First-principles data

* rhombohedral CoFeO3 in R3c: r²SCANh enthalpy of formation -1.56 eV/atom
* FePd2Cu in P4/mmm: DFT-r2SCAN magnetic moment per atom 0.00 Bohr magnetons per atom
* orthorhombic TaBF8 in P2_12_12_1: DFT-r2SCAN magnetic moment per atom 0.00 Bohr magnetons per atom
* monoclinic ScWAs3 in C2/m: r²SCAN+rVV10 crystallographic density D_x 7.94 g/cm³, energy above the convex hull of competing phases 224 meV/atom, cohesive energy (E_coh) 4.84 eV/atom, Fermi-level density of states 0.41 per eV per atom
* KCuTe in P63/mmc, (10-10) surface: r²SCAN+rVV10 specific surface energy 0.52 J/m^2
* cubic FePtAl2 in Fm-3m: DFT-r2SCAN magnetic moment per atom 0.00 Bohr magnetons per atom
* hexagonal Tc3MnRu3B3 in P6_3mc: DFT-PBEsol bulk modulus B_0 307 GPa
* hexagonal ScRe2Os2B3C2(10-10) slab in P6_3/mmc: DFT-r2SCAN specific surface energy 2.86 J/m^2
* tetragonal Y4FeAs4O in I4mm: r²SCAN+rVV10 enthalpy of formation -1.79 eV/atom
* monoclinic cobalt monogermanide (CoGe) in P2_1/c, (10-1) slab: DFT-r2SCAN specific surface energy 1.27 J/m^2
* tetragonal V5Fe10Ga4Si in I4/m: DFT-r2SCAN volume 11.9 Å³/atom
* wurtzite cuprous iodide: DFT-r2SCAN shear modulus of elasticity 16 GPa, elastic modulus 42 GPa
* KFe2Sb2 in Cmmm: DFT-r2SCAN crystallographic density D_x 5.04 g/cm³, energy above the convex hull of competing phases 95 meV/atom, cohesive energy (E_coh) 3.20 eV/atom, Fermi-level density of states 0.23 per eV per atom
* orthorhombic LaMnAlO4 in Pnma: r²SCAN+U computed minimum direct energy gap 2.77 eV
* rock-salt tantalum(IV) carbide(100) slab: DFT-r2SCAN E_vac − E_F 3.59 eV [experiment: TaC (Fm-3m): work function = 4.38 eV]
* 1T-NbTe2 in P-3m1: r²SCAN+rVV10 (remark: the magnetic order is undecided) magnetic moment per atom 0.00 Bohr magnetons per atom
* triclinic NiV2O5 in P-1: r²SCAN+U enthalpy of formation -2.17 eV/atom
* CoWO3(BO3) in C2/m: r²SCAN+U (remark: the magnetic order is undecided) magnetic moment per atom 0.00 Bohr magnetons per atom
* beta-chromic phosphate(112) slab: r²SCAN+U specific surface energy 1.06 J/m^2
* bixbyite-type iron sesquioxide(111) slab: r²SCAN+U specific surface energy 0.98 J/m^2 [experiment: Fe2O3 (R-3c): mean surface energy = 1.357 J/m²]
* BeSiP2 in I-42d: LAK volume 16.9 Å³/atom
* tetragonal TiVPt2 in I4/mmm: DFT-r2SCAN bulk modulus B_0 215 GPa
* NiIr2Cu in P4mm: DFT-r2SCAN (remark: the magnetic order is undecided) max. atomic moment 0.48 μB, magnetisation μ_0M 0.12 T, absolute DOS spin polarization at E_F 17 %, lowest energy among non-FM spin configurations, referenced to FM 2 meV per magnetic atom
* monoclinic Al2SiO5 in C2: DFT-r2SCAN enthalpy of formation -2.96 eV/atom [experiment: Al2SiO5 (phase not stated): formation enthalpy = -2590.3 kJ/mol (298 K)]
* monoclinic Ba4Zn3Fe2Ge3O16 in P2_1: DFT-r2SCAN shear modulus of elasticity 34 GPa, elastic modulus 88 GPa
* rhombohedral Co5Pt in R32: DFT-r2SCAN bulk modulus B_0 223 GPa
* orthorhombic MnAlZrO5 in Pbam: r²SCAN+U enthalpy of formation -3.03 eV/atom
* triclinic Ca2GaSnN3 in P-1: DFT-r2SCAN volume 14.9 Å³/atom
* tetragonal CuBS2 in P-42m: DFT-r2SCAN volume 18.3 Å³/atom
* orthorhombic La2PdSiO6 in P2_12_12_1: DFT-r2SCAN crystallographic density D_x 5.92 g/cm³, cohesive energy (E_coh) 6.25 eV/atom
* perovskite LiNiH3: DFT-r2SCAN volume 6.6 Å³/atom
* triclinic CuMnBO3 in P1: r²SCAN+U (remark: not an altermagnet) degree of spin polarisation of a current flowing in the best direction 0.00 %, maximum altermagnetic spin splitting 0.00 eV, average AM spin splitting 0.000 eV